First-principles data

- ordered Mg0.75Zn0.25Au (space group P4/mmm): rSCAN (remark: doubtful: it includes the strain energy of another functional's geometry) E_f -0.53 eV/atom
- ordered Ga0.8Al0.2P0.2As0.8 (space group R3m): PET-OMat-S+D3(BJ) (machine-learned potential) E_f -0.33 eV/atom
- Si10GeC (space group Cm): DFT (PBEsol) E_f 0.13 eV/atom
- PtSb2 (space group Fm-3m): RPA@r2SCAN E_f -0.24 eV/atom; vs lab value: PtSb2 (Pa-3): formation enthalpy = -0.5514 eV/atom (powder, high-temperature direct synthesis calorimetry)
- ordered Mg0.75Hg0.25O (space group P-6m2): HSE06 hybrid DFT E_f -1.99 eV/atom
- ZrNb3Pd4Ga4 (space group Cm): SG4 (remark: doubtful: it includes the strain energy of another functional's geometry) E_f -0.54 eV/atom
- SrPd2In (space group R-3m): r2SCAN meta-GGA E_f -0.70 eV/atom
- Ga3BNAs3 (space group Amm2): r2SCAN meta-GGA E_f -0.24 eV/atom
- RbCa2BO3Br2 (space group R32): DFT-LDA E_f -2.66 eV/atom
- AgNi2InSb (space group P3m1): r2SCAN+rVV10 E_f -0.12 eV/atom
- LaRu2BGe2 (space group P4/mmm): HSE06 hybrid DFT (remark: doubtful: it includes the strain energy of another functional's geometry) E_f -0.70 eV/atom
- RbCdAs (space group P4/nmm): r2SCAN meta-GGA E_f -0.54 eV/atom
- ordered In0.8Ga0.2P0.6As0.4 (space group Imm2): r2SCAN meta-GGA E_f -0.38 eV/atom
- ordered Rb0.5K0.5ScS2 (space group P-6m2): r2SCAN meta-GGA E_f -2.04 eV/atom
- Mo2SiGe3 (space group C2): vdW-DF3-opt2 (remark: doubtful: it includes the strain energy of another functional's geometry) E_f -0.12 eV/atom
- ordered Mg0.25Cd0.5Zn0.25Te (space group Amm2): r2SCAN meta-GGA E_f -0.68 eV/atom